First-principles data

ordered GeS0.5Se0.25Te0.25 in Cm, No. 8 by DFT (r2SCAN) (remark: doubtful: it relaxed to a cell whose proportions differ from the given one's by over 8%; without LO-TO splitting) -> highest optical phonon frequency at Γ 272 1/cm
RuMoTaV in P4mm, No. 99 by SevenNet-l3i5 (machine-learned potential) (remark: without LO-TO splitting) -> highest optical phonon frequency at Γ 242 1/cm
ordered WSnS0.5Se3.5 in P3m1, No. 156 by TASK -> computed band gap 0.00 eV
Cu8Ru3Ni in P-3m1, No. 164 by BEEF-vdW -> computed band gap 0.00 eV
ZrSiCSn in P3m1 by DFT (PBEsol) (remark: doubtful: the cell is unstable against strain in DFT) -> single-crystal elastic constant C11 145.7 GPa, single-crystal elastic constant C12 73.39 GPa, single-crystal elastic constant C13 46.95 GPa, single-crystal elastic constant C33 277.0 GPa, single-crystal elastic constant C44 -343.1 GPa
TiCo2Al3 in P4/mmm by OFR2 -> electronic density of states near the Fermi level (within about 0.2 eV) 0.506 states/eV per atom
MgS2 in Pnnm, No. 58 by DFT (r2SCAN) -> Voigt–Reuss–Hill shear modulus 36.35 GPa, Hill-averaged Young's modulus 92.16 GPa, isotropic Poisson ratio (VRH) 0.268, polycrystalline longitudinal sound velocity 6.727 km s⁻¹, S-wave velocity of the polycrystalline material 3.788 km s⁻¹
In2B2P3As in R3m, No. 160 by LAK (remark: doubtful: it includes the strain energy of another functional's geometry) -> formation energy from the elements 0.11 eV per atom
D022 Ni3Ta, biaxial ε∥ = -1.2%, (100) plane by PET-OMat-S (machine-learned potential) -> volume 12.2 A^3/atom [expt.: unstrained Ni3Ta (I4/mmm): volume = 12.26 Å³/atom (diffraction)]
In5AlAs6 in P-31m, No. 162 by PET-OMAD-S (machine-learned potential) -> B0 66 GPa
beta1-trinickel silicide by MACE-MPA-0 (machine-learned potential) -> formation energy from the elements -0.44 eV per atom [expt.: formation enthalpy = -149.1 kJ/mol (298 K)]
Sn3Si7 in I-4m2 by DFT (r2SCAN) (remark: without LO-TO splitting) -> highest optical phonon frequency at Γ 465 1/cm
AgCuF6 in R-3, -1.2% biaxial strain in the (11-20) plane by hybrid DFT (HSE06) -> magnetization M 0.00 Bohr magnetons per atom
Cd3Ga3Sb3Se2S in Cm by DFT (r2SCAN) -> formation energy from the elements -0.50 eV per atom
CoRu4Mo in R3, No. 146, biaxial ε∥ = +1.6%, (0001) plane by DFT (PBEsol) -> volume 13.4 A^3/atom
Ge3Sn2S5Se5 in P3m1 by r2SCAN+rVV10 (remark: doubtful: the gap is so narrow that the bands may be crossed or inverted) -> computed lowest direct bandgap 0.665 eV
LiIn2SbTe2 in I-4m2, -0.75% biaxial strain in the (110) plane by DFT (r2SCAN) (remark: without LO-TO splitting) -> highest optical phonon frequency at Γ 323 1/cm
Mo4AlPt3 in Amm2 by PET-OMat-S (machine-learned potential) -> lowest zone-centre optic mode frequency (negative when imaginary) 83.49 1/cm
SnSi4Ge2C in Cm, No. 8 by hybrid DFT (HSE06) (remark: doubtful: the cell isn't fully relaxed) -> computed band gap 0.00 eV
ordered In0.2Ga0.8P0.8Sb0.2 in R3m, No. 160 by PET-MAD-S 1.6 (machine-learned potential) -> single-crystal elastic constant C44 33.00 GPa, isotropic Poisson ratio (VRH) 0.263, empirically estimated Vickers hardness 5.804 GPa, polycrystalline longitudinal sound velocity 5.078 km s⁻¹, S-wave velocity of the polycrystalline material 2.879 km s⁻¹, θD from elastic constants 335.6 K
LuRb3Cl6 in R-3, No. 148 by DFT (PBEsol) -> lowest zone-centre optic mode frequency (negative when imaginary) 50.45 1/cm, average high-frequency dielectric constant 2.526, static refractive index n(0) averaged over directions 1.589, optical birefringence (extraordinary minus ordinary) 0.010
Zn2CdSe3 in P3m1, No. 156, P = 4.5 GPa by DFT (PBEsol) -> lowest zone-centre optic mode frequency (negative when imaginary) 28.98 1/cm
Ge3C in P3m1, No. 156 by DFT (r2SCAN) -> electronic density of states near the Fermi level (within about 0.2 eV) 0.242 states/eV per atom
In4Sr2BaO9 in R32, No. 155 by MGGAC (remark: doubtful) -> orientationally averaged effective hole mass (harmonic average) 1.915 m_e